Simulation summary

YNiAl (P-62m) | DFT-PBEsol | enthalpy of formation: -0.6 eV atom⁻¹
V2AlC MAX phase (P63/mmc) | revTPSS | enthalpy of formation: -0.6 eV atom⁻¹ [measured: formation enthalpy = -188.3 kJ/mol, or -0.4879 eV/atom (298 K, from measured equilibrium temperature)]
strontium chromate (SrCrO4) (P21/c, No. 14) | hybrid DFT (HSE06) | enthalpy of formation: -2.2 eV atom⁻¹ [measured: formation enthalpy = -2.479 eV/atom (monoclinic)]
dimorphite (As4S3) (Pnma) | revPBE (remark: it relaxed far from the starting structure) | enthalpy of formation: -0.1 eV atom⁻¹